First-principles data

crystal & symmetry & system & measured & functional & remark & result \\
\hline
ferroelectric orthorhombic HfO2(110) on top of trigonal BeF2(10-10) & - & - & - & r²SCAN+rVV10 with HSE06 band edges & - & valence-band edge of HfO2 above that of BeF2 2.97 eV; conduction-band edge of HfO2 above that of BeF2 -2.06 eV \\
InMnV6 & Pm-3, No. 200 & - & - & DFT-r2SCAN & - & TCW -413 K \\
Al5Ti4 & I4/mmm, No. 139 & - & - & DFT-r2SCAN & - & electron population outside the atomic regions per formula unit 0.04 \\
IrPb2AgO6 & R3, No. 146 & Ir-193 Mossbauer data & - & DFT-r2SCAN & - & ΔEQ(Ir) -0.59 mm/s; electric field gradient (EFG) Vzz at iridium nuclei -3.85 ×10²¹ V/m²; quadrupole asymmetry parameter for iridium 0.00 \\
PtIr2La6N & P21/c, No. 14 & - & - & DFT-r2SCAN & - & electric field gradient (EFG) Vzz at iridium nuclei 24.7 ×10²¹ V/m²; quadrupole asymmetry parameter for iridium 0.31; Ir quadrupolar coupling magnitude 487 MHz; highest zero-field quadrupole resonance frequency of the Ir nuclei 248 MHz \\
AuRh8La3 & R-3m, No. 166 & - & - & DFT-r2SCAN & - & electric field gradient (EFG) Vzz at gold nuclei -35.7 ×10²¹ V/m²; quadrupole asymmetry parameter for gold 0.00; Au quadrupolar coupling magnitude 472 MHz; highest zero-field quadrupole resonance frequency of the Au nuclei 236 MHz \\
ZrP2O7 & Pnnm, No. 58 & niobium incorporated on the zirconium sublattice (NbZr), growth conditions giving the lowest defect formation energy & - & r²SCAN with HSE06 band edges & The perfect crystal gains by a distortion that a defect or a carrier set off in another calculation, so it is probably unstable at 0 K, and these numbers are for the undistorted form & formation energy with the Fermi level at midgap -0.30 eV \\
Ir2FeMo & I4/mmm, No. 139 & - & - & r²SCAN + SOC & - & Mo orbital magnetic moment (spin quantization axis along c) 0.033 μB; Fe orbital magnetic moment (spin quantization axis along c) 0.061 μB; Ir orbital magnetic moment (spin quantization axis along c) 0.004 μB; orbital contribution to the Fe magnetic moment with spins oriented along the a axis 0.071 μB; orbital contribution to the Ir magnetic moment with spins oriented along the a axis 0.011 μB \\
MoN2F4 & P-1, No. 2 & - & - & r²SCAN+U+rVV10 shifted to the HSE06 gap & - & photon energy at which the direct absorption coefficient reaches 10 μm⁻¹ 5.34 eV \\
cubic Si(100) on top of cubic PbSe(100) & - & - & - & r²SCAN+rVV10 with HSE06 band edges & this method missed its lab check & conduction-band edge of Si above that of PbSe 0.65 eV \\
Cu2Pd3Fe & Cmmm, No. 65 & - & - & r²SCAN + SOC & - & MAE density 0.15 MJ/m³; E_MAE 0.076 meV per magnetic atom; μ₀H_a 0.65 T; magnetic hardness parameter √(K/(μ₀M_s²)) 0.74; upper bound on (BH)_max 68 kJ/m³ \\
interface of GaAs with AlSb0.25P0.75 grown on GaAs(001) & - & - & - & HSE06 + SOC & the electron barrier from the first layer into the second and hole barrier from the first layer into the second missed their lab checks & conduction-band edge of AlSb0.25P0.75 above that of GaAs -0.106 eV \\
Cu2AuZn & P4/mmm & - & - & DFT-r2SCAN & - & Au quadrupolar coupling magnitude 89.4 MHz; highest zero-field quadrupole resonance frequency of the Au nuclei 44.7 MHz \\
BaAu2S4O16 & C2/m, No. 12 & for T = 300 K & - & DFT-r2SCAN & - & 100 × τ_4ph⁻¹/τ_total⁻¹ for heat-carrying modes 10; coherence contribution to lattice thermal conductivity in percent 9 \\
Ca4SiN4 & P21/c, No. 14 & - & - & r²SCAN + SOC & The holes are so heavy that they may hop rather than move in bands, which the calculation assumes & undoped electrical conductivity over relaxation time at 900 K 0.00010 ×10¹⁸ per Ω m s \\
rutile GeO2 & - & germanium interstitial (Ge_i), growth conditions giving the lowest defect formation energy & - & r²SCAN with HSE06 band edges & further charges may be stable & E_f(q = +4, EF = E_VBM) -4.94 eV; E_f(q = +3, EF = E_VBM) -2.11 eV; E_f(q = +2, EF = E_VBM) -0.11 eV \\
Tm3B5O12 & Pmna & C on O's site, site 4g at 0.25 0.34 0.25 & - & r²SCAN with HSE06 band edges & further charges may be stable & zero-phonon energy for electron capture at a centre of charge +1 4.47 eV; E_rel (e⁻ capture at q = +1) 2.23 eV; mean phonon energy of the q → q − 1 electron-capture transition with q = +1 64 meV; Huang–Rhys factor (lower bound) for electron capture in the +1 charge state 34.8; classical nonradiative multiphonon (NMP) barrier for electron capture in charge state +1 0.56 eV; peak emission energy Eem for electron capture at charge +1 (if radiative) 2.24 eV \\
AuAg4Br5 & R3m, No. 160 & Au-197 Mossbauer data & - & r²SCAN+rVV10 & - & ΔEQ(Au) 1.30 mm/s; electric field gradient (EFG) Vzz at gold nuclei 12.2 ×10²¹ V/m²; quadrupole asymmetry parameter for gold 0.00 \\
AgOs4Zr5 & P4/mmm, No. 123 & neutral silver vacancy (VAg), Ag-rich conditions & - & DFT-r2SCAN & ends as Os on Ag's site beside a vacancy of Os & change in total magnetic moment 0.0 μB \\
cubic RuSe2 & - & at the r²SCAN equilibrium geometry & band gap = 0.76 eV (single crystal, optical absorption) & G0W0@r²SCAN, plus r²SCAN's shift by spin-orbit coupling & - & theoretical energy band gap 0.73 eV \\
double perovskite IrMgSm2O6 & - & - & - & DFT-r2SCAN & - & electric field gradient (EFG) Vzz at iridium nuclei -29.5 ×10²¹ V/m²; quadrupole asymmetry parameter for iridium 0.23 \\
PbYb & P4/mmm, No. 123 & - & - & DFT-r2SCAN & - & TCR at 300 K 0.34 % per K; volume resistivity at 77 K 3.5 uOhm cm; lowest 8 nm nanowire resistivity among the three axes at 300 K 19 uOhm cm; 300 K current-weighted mean free path of conduction electrons 9.7 nm; transport relaxation time τtr (Drude model, 300 K) 13 fs; κel at 300 K from the Wiedemann–Franz relation 49 W m⁻¹ K⁻¹ \\
Li4InOsO6 & C2 & 189Os Mössbauer spectrum & - & DFT-r2SCAN & - & Os quadrupole interaction eQV_zz -1.52 mm/s; electric field gradient (EFG) Vzz at osmium nuclei -2.14 ×10²¹ V/m²; quadrupole asymmetry parameter for osmium 0.35 \\
pyrochlore Y2Ge2O7 & Fd-3m, No. 227 & yttrium interstitial (Y_i), growth conditions giving the lowest defect formation energy & - & r²SCAN with HSE06 band edges & further charges may be stable & E_f(q = +3, EF = E_VBM) -1.80 eV; E_f(q = +2, EF = E_VBM) 1.17 eV \\
film of cubic ZrRu(110) on tetragonal Pb2ZrTiO6(100) [perovskite (110)] & - & - & - & r²SCAN+rVV10 & - & interface dipole Δ 1.32 eV \\
NiCrP2 & Pmc21, No. 26 & - & - & r²SCAN + SOC & - & orbital contribution to the Cr magnetic moment with spins oriented along the a axis 0.003 μB; Cr orbital magnetic moment (spin quantization axis along c) -0.008 μB \\
bilayer nickelate Ni2La3O6 & - & - & - & r²SCAN+U & - & net magnetic moment μ 0.00 μB per atom \\
CaY3Pt4 & I4/mmm & - & - & DFT-r2SCAN & - & electric field gradient (EFG) Vzz at platinum nuclei 1.66 ×10²¹ V/m²; quadrupole asymmetry parameter for platinum 0.08 \\
Sr2BN2F & Pnma, No. 62 & nitrogen-on-boron antisite (NB) & - & r²SCAN with HSE06 band edges & further charges may be stable & (0/2+) level relative to the valence band maximum 1.30 eV; (0/2+) level's depth below the conduction band minimum 2.44 eV \\
In3IrSr2 & P63/mmc, No. 194 & - & - & DFT-r2SCAN & - & Ir quadrupolar coupling magnitude 73.0 MHz; highest zero-field quadrupole resonance frequency of the Ir nuclei 36.5 MHz \\
Pt3Co & Pmmm, No. 47 & - & - & r²SCAN + SOC & - & Co orbital magnetic moment (spin quantization axis along c) 0.060 μB \\
BaNbSbO6 & P-31c & La on Ba's site, in the growth that favours it most & - & r²SCAN with HSE06 band edges & - & E_f(q = +1, EF = E_VBM) -2.63 eV \\